Within r2SCAN meta-GGA, Nb2C [No. 164] (-2.4% uniaxial strain along [0001]) (remark: without LO-TO splitting) is found to have a maximum zone-center phonon frequency (no LO-TO splitting) of 618 cm⁻¹.
Within r2SCAN meta-GGA, 10H-SiC [P3m1] (+1% biaxial strain in the (10-10) plane) is found to have a static dielectric constant ε_0 of 10.0. In the lab, unstrained SiC (α, P63mc) shows a static permittivity of 9.7 (298 K).
Within DFT (PBEsol), La2Ru4Si3GeN2 [No. 38] (remark: doubtful: the cell and its end members may not have kept one structure) is found to have an E_mix (ref. LaRu2Si2N and LaRu2Ge2N, both I4/mmm) of 1.972 meV atom⁻¹.
Hf2Zr2CN3 [No. 99] was studied in PET-OMat-S (machine-learned potential), where its V/N equals 12.1 Å³/atom.
KLi2P [R3m] was studied in BLYP, where its Voigt–Reuss–Hill shear modulus equals 12.16 GPa, its isotropic Young's modulus in the Voigt–Reuss–Hill (VRH) scheme equals 30.69 GPa, its elastic modulus C11 equals 64.18 GPa, its elastic modulus C12 equals 11.80 GPa and its elastic modulus C13 equals 0.09 GPa.
ZrAuAl [No. 194] (-3% uniaxial strain along [11-20]) was studied in HSEsol, where its calculated band gap E_g equals 0.00 eV.
Within HSE06+D3, Al2SeSI2 [No. 2] is found to have a calculated band gap E_g of 2.79 eV.
Pd2Au [No. 71] was studied in MS1 (remark: doubtful: it includes the strain energy of another functional's geometry), where its E − E(I4/mmm) equals -4.21 meV atom⁻¹.
Na2LaBiTeS3 [No. 6] was studied in HSE06 hybrid DFT (remark: doubtful: it includes the strain energy of another functional's geometry), where its ΔE_f equals -1.33 eV/atom.
Within DFT-LDA, Sc3RuGaAl2Ge2 [Amm2] is found to have a DOS near E_F (about ±0.2 eV) of 0.290 states/eV per atom.
Within DFT-LDA, InGa2AlP4 [No. 8] (remark: doubtful: it includes the strain energy of another functional's geometry) is found to have a ΔE_f of -0.39 eV/atom.
Within DFT (PBEsol), Ga7As3Sb4 [No. 160] is found to have a V/N of 26.0 Å³/atom.
Within r2SCAN+D3(BJ), CaMgS2O8 [No. 148] is found to have a ΔE_f of -2.26 eV/atom.
Within r2SCAN meta-GGA, Be3MgCd2Se6 [C2] is found to have a ΔE_f of -0.89 eV/atom.
Within DFT (PBEsol), Rh2AgSn [No. 225] is found to have a V/N of 15.6 Å³/atom.
InGa4P2Bi3 [No. 119] was studied in r2SCAN meta-GGA (remark: without LO-TO splitting), where its maximum zone-center phonon frequency (no LO-TO splitting) equals 304 cm⁻¹.
Within HISS, Mn3Pd [No. 221] is found to have a calculated band gap E_g of 0.00 eV.
Within PET-OMat-S (machine-learned potential), InGa3P3Sb [No. 156] (remark: without LO-TO splitting) is found to have a maximum zone-center phonon frequency (no LO-TO splitting) of 349 cm⁻¹.
Within r2SCAN+rVV10, Zr2V2CN3 [Cmmm] is found to have a V/N of 10.7 Å³/atom.
Within r2SCAN meta-GGA, CaAlAs [No. 139] is found to have a DOS near E_F (about ±0.2 eV) of 0.465 states/eV per atom.
Within optB88-vdW, TiPd2Cu [I4/mmm] (on the lattice of HfPd2Cu) is found to have a DOS near E_F (about ±0.2 eV) of 0.561 states/eV per atom and a Fermi velocity averaged over the Fermi surface of 3.679 10⁵ m/s.
Cu3MoN4 [Pmn21] was studied in DFT (PBEsol), where its V/N equals 10.9 Å³/atom.
CdPbF6 [No. 148] (-1.5% biaxial strain in the (0001) plane) was studied in PET-MAD-S 1.6 (machine-learned potential), where its V/N equals 15.5 Å³/atom.
Within r2SCAN meta-GGA, Ga2Al5As5Bi2 [No. 160] is found to have a calculated band gap E_g of 0.00 eV.
HgPtCl6 [No. 12] (-1.5% uniaxial strain along [001]) was studied in r2SCAN+D3(BJ) (remark: without LO-TO splitting), where its maximum zone-center phonon frequency (no LO-TO splitting) equals 338 cm⁻¹.
Within r2SCAN meta-GGA, AgAlSiTeSe3 [P1] is found to have a mean clamped-ion dielectric constant of 6.741 and a static refractive index n(0) averaged over directions of 2.596.
Within DFT (PBEsol), ZrPdAl [No. 194] is found to have a minimum optical phonon frequency ω_min at the Γ point (imaginary modes negative) of 78.22 cm⁻¹.
wurtzite LiCl was studied in OFR2, where its V/N equals 19.7 Å³/atom. Experiment gives LiCl (Fm-3m) a volume of 17.00 Å³/atom (diffraction).
Within r2SCAN meta-GGA, InTe [No. 225] (-2% uniaxial strain along [111]) is found to have a minimum optical phonon frequency ω_min at the Γ point (imaginary modes negative) of 82.31 cm⁻¹.
IrPtNiAl3 [No. 99] was studied in M06-SX, where its calculated band gap E_g equals 0.00 eV.
Within PET-OMAD-S (machine-learned potential), Mg2CuInSe4 [No. 121] is found to have an elastic modulus C44 of 22.64 GPa, a Voigt-Reuss-Hill Poisson ratio ν_VRH of 0.360, a polycrystalline longitudinal sound velocity of 4.064 km s⁻¹, a polycrystalline shear wave velocity of 1.899 km s⁻¹ and a Debye temperature from elastic constants of 217.4 K.
B4N2PAs [R3m] (+1.6% uniaxial strain along [11-20]) was studied in GFN1-xTB (tight binding), where its V/N equals 9.4 Å³/atom.